Calculated properties

- alpha-SnS (space group Pnma), Na substituting for Sn, 1 in 16: GGA-PBEsol (remark: doubtful: it relaxed to a cell whose proportions differ from the given one's by over 8%) calculated width of the largest electronic gap close to EF 0.457 eV, calculated energy separation between the highest filled and lowest empty states 0.000 eV; vs expt.: undoped SnS (orthorhombic, Pnma): band gap = 1.08 eV (single crystal, 300 K, indirect, optical absorption)
- alpha-diarsenic tritelluride (space group C2/m, #12), vanadium substituting for Te (site 1 of 3), 5.56% V: r2SCANh (remark: doubtful: the k-mesh, or the interpolation on it, may be too coarse) calculated width of the largest electronic gap close to EF 0.394 eV, calculated energy separation between the highest filled and lowest empty states 0.394 eV; vs expt.: undoped As2Te3 (C2/m): band gap = 1.0 eV (298 K)
- chalcopyrite cadmium silicon diphosphide: HSE06 hybrid DFT calculated width of the largest electronic gap close to EF 1.984 eV, calculated energy separation between the highest filled and lowest empty states 1.984 eV; vs expt.: band gap = 2.2 eV (chalcopyrite, 298 K)
- CsBe2I5 (space group C2), Te substituting for I (site 1 of 3), 1 in 20: RS-DDH calculated width of the largest electronic gap close to EF 3.275 eV, calculated energy separation between the highest filled and lowest empty states 2.441 eV, net spin magnetisation per cell 1 Bohr magnetons, largest local spin magnetic moment μ_spin 0.378 Bohr magnetons
- AgAlO2 (space group Pna21), Fe substituting for Al, 1 in 8: r2SCAN+rVV10 calculated width of the largest electronic gap close to EF 1.136 eV, calculated energy separation between the highest filled and lowest empty states 1.136 eV; vs expt.: AgAlO2 (Pna21): optical gap = 2.8 eV (give or take 0.1, at an unstated temperature, by diffuse reflectance, on a powder)
- Zn4Se3Te (space group Pmm2), Br substituting for Te, 1 in 4: EV93 calculated width of the largest electronic gap close to EF 1.383 eV, calculated energy separation between the highest filled and lowest empty states 0.000 eV
- Nb₆Mg₃O₁₁ (space group P3̄m1, #164), Cu_Mg center (4-fold site), 1 in 6: MS-PBEl (remark: doubtful) calculated width of the largest electronic gap close to EF 0.300 eV
- CdZn5SSe5 (space group P3m1): DD-r2SCANH calculated width of the largest electronic gap close to EF 2.778 eV, calculated energy separation between the highest filled and lowest empty states 2.778 eV